First-principles data

Ba3LaAs2 (space group Immm) by r2SCAN → mean atomic volume 35.6 Å³ per atom
ScInBi2O6 (space group R3), under +4.5% shear between [0001] and [11-20] by PBE (remark: doubtful) → harmonic mean of the directional hole effective masses 4.158 m₀
Al3P2As (space group Imm2), +0.8% biaxial strain parallel to (001) by GFN1-xTB (tight binding) → total energy per atom referenced to zero strain 0.805 meV/atom, mean in-plane stress σ_∥ (positive = tensile) 0.746 GPa
AgGaSSe, 2D sheet, same cell size and shape as InGaSSe by r2SCAN → calculated bandgap 0.00 eV
TiSnSi2O8 (space group P3), P3 configuration, 25% heteroatomic pairs by r2SCAN → calculated bandgap 4.01 eV
HfTi3Si8 (space group C222), -3.6% biaxial strain in the (001) plane, other dimensions held by PBE → calculated bandgap 0.00 eV
ordered Ge0.5Sn0.5Se2 (space group P-3m1) by PBE+D3(BJ) (remark: doubtful) → DOS near E_F (about ±0.2 eV) 0.182 states/eV per atom
BaFe2PAs (space group I4mm), +3% biaxial strain parallel to (110) by SCAN → mean atomic volume 19.2 Å³ per atom
silica (space group P6_222), under uniaxial strain of -4.5% in the [1-100] direction by HSE06@PBE → calculated bandgap 7.38 eV; vs measured: unstrained SiO2 (quartz, P3121): band gap 9.0 eV (approximate)
Co3In2 (space group P-3m1) by PBE (remark: not the ground state) → electron spin polarization in an energy window around E_F -56.37 %, maximum local spin moment 1.846 Bohr magnetons
4H-SiC (space group P63mc), +2.25% biaxial strain in the (0001) plane, other dimensions held by non-SCC DFTB (tight binding) (remark: without LO-TO splitting) → highest Γ-point phonon frequency 755 cm^-1; vs measured: unstrained SiC (3-layer polytype, F-43m): highest zone-centre phonon 795 cm⁻¹ (Raman)
zinc silicon nitride (space group P2_1/c) by PBE → mean atomic volume 11.2 Å³ per atom